Simulation summary

* Co2LiO3 (No. 15): PBEsol calculated band gap 0.0 eV
* HfZrS4 (P2/m): LDA calculated band gap 0.6 eV
* SnTiBa2O6 (No. 225): HSE06 calculated band gap 4.5 eV
* CsCl-type AlRu, [110] axis strained uniaxially by +2.4%: PBE calculated band gap 0.0 eV; vs experiment: unstrained AlRu (Pm-3m): band gap 0 eV (metallic, no gap)
* ordered HgSe0.25Te0.75 (No. 121): SCAN calculated band gap 0.0 eV
* cubic K2SnBr6 (Fm-3m), -0.75% biaxial strain in the (001) plane: PBE calculated band gap 1.1 eV
* ordered Hf0.25Ti0.75O2 (No. 71), [010] axis strained uniaxially by +0.75%: GFN1-xTB (tight binding) calculated band gap 1.5 eV
* RuZrPb2O6 (No. 99), at 8 GPa: PBEsol calculated band gap 0.0 eV